Calculated properties

## Cr2P2O7 (space group C2/m, no. 12)
rev-vdW-DF2+U results
remark: not the ground state
maximum local spin moment: 3.827 μ_B

## kesterite Cu2MnSnS4
PBEsol+SOC results
remark: not the ground state
maximum local spin moment: 4.030 μ_B
magnitude of the largest atomic orbital magnetic moment: 0.004 μ_B
observed: Cu2MnSnS4 (I-42m): ordered moment = 4.28 μB (single crystal, for Mn, 2 K, single-crystal neutron diffraction)

## CsLiMnTe2 (space group I-4m2, no. 119), +1.6% biaxial strain in the (001) plane, other dimensions held
MS-B86bl results
remark: not the ground state
maximum local spin moment: 4.416 μ_B
strain energy: 2.559 meV per atom
average in-plane normal stress (+ tensile, − compressive): 0.724 GPa

## ilmenite NiTiO3, -0.5% uniaxial strain along [0001]
r2SCAN results
remark: not the ground state
maximum local spin moment: 1.655 μ_B
strain energy: 0.181 meV per atom
uniaxial stress σ (positive in tension): -1.148 GPa
observed: unstrained NiTiO3 (R-3): ordered moment = 2.25 μB (powder, for Ni, neutron diffraction)

## Ca2Mn3As2O2 (space group I-4m2, no. 119)
HISS results
maximum local spin moment: 4.443 μ_B

## InFeB2O6 (space group R-3, no. 148), +2% uniaxial strain along [11-20]
HSE06 results
remark: not the ground state
maximum local spin moment: 4.244 μ_B
strain energy: 3.303 meV per atom
uniaxial stress σ (positive in tension): 5.468 GPa

## LaNiO4 (space group P-1, no. 2), +2% uniaxial strain along [001]
HISS results
maximum local spin moment: 0.920 μ_B

## TiBr2Cl (space group P1, no. 1)
r2SCAN+D3(BJ) results
maximum local spin moment: 0.860 μ_B